First-principles data

Task: estimate the DFT-r2SCAN result for lanthanum nickel zinc germanide (La$_2$Ni$_4$ZnGe$_3$) (#115).
Answer: absorptive part of the interband relative permittivity at 0.5 eV 83, absorptive part of the interband relative permittivity at 0.75 eV 37, absorptive part of the interband relative permittivity at 1 eV 23, absorptive part of the interband relative permittivity at 1.25 eV 19, absorptive part of the interband relative permittivity at 1.5 eV 17 and absorptive part of the interband relative permittivity at 2 eV 15

Task: estimate the DFT-r2SCAN result for intermetallic BaMg$_2$Ag$_2$Ga$_2$ (#166).
Answer: absorptive part of the interband relative permittivity at 3 eV 13 and absorptive part of the interband relative permittivity at 5 eV 3.6

Task: estimate the DFT-r2SCAN result for intermetallic Ti$_2$V$_2$Al$_3$ (#65).
Answer: N_3d(E$_F$) of Ti in states/(eV·Ti atom) 1.25, N_3d(E$_F$) of V in states/(eV·V atom) 1.06 and N_3p(E$_F$) of Al in states/(eV·Al atom) 0.19

Task: estimate the DFT-r2SCAN result for lanthanum indium germanide (La$_3$InGe) (#69).
Answer: number of electrons in occupied 5d states per La atom 2.1, occupied La 5d band center relative to the Fermi level -1.65 eV, number of electrons in occupied 4f states per La atom 0.2, occupied La 4f band center relative to the Fermi level -1.05 eV, number of electrons in occupied 5s states per In atom 1.1 and occupied In 5s band center relative to the Fermi level -5.43 eV

Q: What does r2SCAN+rVV10 give for C12H18 (P-1)?
A: The cell volume per atom is 8 A^3/atom.
In experiments on C12H18 (P-1), the volume is 7.91 Å³/atom (5 K, diffraction).

Q: What does r2SCAN+rVV10 give for rubidium thallium mercury telluride (RbTlHgTe$_2$) (#13)?
A: The V$_{zz}$ at the Rb nucleus is 2.48 ×10²¹ V/m², the η$_Q$(Rb) is 0.28, the Rb NQCC (absolute value) is 8.01 MHz, the highest nuclear quadrupole resonance frequency of rubidium is 4.06 MHz, the V$_{zz}$ at the Tl nucleus is 23.5 ×10²¹ V/m² and the η$_Q$(Tl) is 0.27.

Q: What does r2SCAN+U give for MnGaAm2O6 (P21/c)?
A: The energy above the hull (EAH) is 50 meV atom⁻¹, the volumetric mass density is 9.99 g/cc and the formation energy with SOC is -2.736 eV/atom.

Task: estimate the DFT-r2SCAN result for Ba2Ag3GaGe4 (P-4m2).
Answer: mean ε2 over 800–2500 nm (interband only, no Drude term) 26

Q: What does DFT-r2SCAN give for magnesium gallium silicide (Mg$_6$GaSi) (#38)?
A: The Mg–Ga nearest-neighbor distance is 2.80 Å and the Mg–Si nearest-neighbor distance is 2.80 Å.

Task: estimate the r2SCAN+SOC result for rubidium lanthanum chloride (Rb$_3$LaCl$_6$) (#148).
Answer: r²SCAN bandgap including SOC 5.40 eV

Q: What does DFT-r2SCAN give for intermetallic Sc$_{12}$Ni$_5$In (#71)?
A: The lightness (L*) is 78, the CIE 1976 a* coordinate is -1, the CIE 1976 b* coordinate is 5 and the C* (CIELAB color) is 5.

Q: What does r2SCAN+U+rVV10 give for sodium manganese gold bromide (Na$_2$MnAuBr$_6$) (#1)?
A: The average partial charge on sodium by Bader partitioning is 0.88 e, the average partial charge on manganese by Bader partitioning is 1.41 e, the average partial charge on gold by Bader partitioning is 0.27 e and the average partial charge on bromine by Bader partitioning is -0.57 e.